[RPBE] Cd3HgS2Se2 [P3m1]: formation energy = -0.61 eV atom⁻¹
[r2SCAN meta-GGA] SnGe2SiO8 [Cmm2]: formation energy = -2.02 eV atom⁻¹
[DFT (PBEsol)] WPtS2Te2 [Cm]: formation energy = -0.32 eV atom⁻¹
[WC] CoPd [P4/mmm] (remark: doubtful: it includes the strain energy of another functional's geometry): formation energy = 0.09 eV atom⁻¹
[DFT (PBEsol)] strontium plumbate [P3m1]: formation energy = -1.67 eV atom⁻¹ [experimental value: SrPbO3 (Pnma): formation enthalpy = -949.4 kJ/mol, or -1.968 eV/atom (powder, 298.15 K, isoperibol solution calorimetry in 6M HCl)]
[MS2] MnCoPtNi [Pmmm] (remark: doubtful: it includes the strain energy of another functional's geometry): formation energy = -0.24 eV atom⁻¹
[optB88-vdW] WMoSe3Te [P3m1]: formation energy = -0.43 eV atom⁻¹
[SevenNet-l3i5 (machine-learned potential)] BaAlAsO3F2 [P-62c]: formation energy = -2.49 eV atom⁻¹
[MACE-MPA-0 (machine-learned potential)] Sc3In2N5 [R-3m]: formation energy = -1.05 eV atom⁻¹
[DFT (PBE)] In3Au5Se4 [C2/m]: formation energy = -0.08 eV atom⁻¹
[DFT (PBE)] Ti4AlN3 MAX phase: formation energy = -1.48 eV atom⁻¹
[DFT (PBE)] In2Al3P5 [R3m]: formation energy = -0.46 eV atom⁻¹
[DFT (PBE)] Hf2Ti3VN6 [Cm] (remark: doubtful: it includes the strain energy of another functional's geometry): formation energy = -1.82 eV atom⁻¹
[MACE-MPA-0 (machine-learned potential)] BaCaZr2O6 [Cmmm]: formation energy = -3.32 eV atom⁻¹
[DFT (PBE)] Sr2MnCoO6 [P4/mmm]: formation energy = -1.98 eV atom⁻¹
[DFT-LDA] Pb2ScTaS6 [Pmma] (remark: doubtful: it includes the strain energy of another functional's geometry): formation energy = -1.04 eV atom⁻¹
[DFT (PBEsol)] aluminum thiophosphate [I222] (remark: doubtful: it includes the strain energy of another functional's geometry): formation energy = -0.59 eV atom⁻¹
[SevenNet-l3i5 (machine-learned potential)] Th3Si2 [P4/mbm]: formation energy = -0.65 eV atom⁻¹ [experimental value: formation enthalpy = -279.6 kJ/mol (298 K)]
[DFT-LDA] GaAlNP [R3m]: formation energy = -0.65 eV atom⁻¹
[WC] IrPtNi2Si4 [Pm] (remark: doubtful: it includes the strain energy of another functional's geometry): formation energy = -0.64 eV atom⁻¹
[DFT (PBEsol)] Cd4Te3S [Cm]: formation energy = -0.40 eV atom⁻¹
[RPBE] tungsten triselenide [Pbca] (remark: doubtful: it includes the strain energy of another functional's geometry): formation energy = -0.11 eV atom⁻¹
[PET-OMAD-S (machine-learned potential)] NaLiGe2 [C2]: formation energy = -0.08 eV atom⁻¹
[r2SCAN meta-GGA] AsGa3N4 [P3m1]: formation energy = -0.14 eV atom⁻¹
[DFT (PBE)] Hf3ZrO8 [P-1], P-1 order with 46% unlike pairs (remark: doubtful: it includes the strain energy of another functional's geometry): formation energy = -3.50 eV atom⁻¹
[rVV10] SnZnSeTe [R3m]: formation energy = -0.33 eV atom⁻¹
[SevenNet-l3i5+D3(BJ) (machine-learned potential)] Au3AsSe3 [R3c]: formation energy = -0.01 eV atom⁻¹
[DFT (PBE)] PtPdNi2Si4 [Pm]: formation energy = -0.53 eV atom⁻¹
[PBE+D3] Cd2SeTe [C222], C222 order: formation energy = -0.47 eV atom⁻¹
[DFT-LDA] InGaSb2 [C222] (remark: doubtful: it includes the strain energy of another functional's geometry): formation energy = 0.01 eV atom⁻¹
[DFT (PBEsol)] ScGa3C [Pm-3m]: formation energy = 0.51 eV atom⁻¹
[PET-OMat-S (machine-learned potential)] ReMoS2Se2 [P-6m2] (remark: doubtful: it includes the strain energy of another functional's geometry): formation energy = -0.45 eV atom⁻¹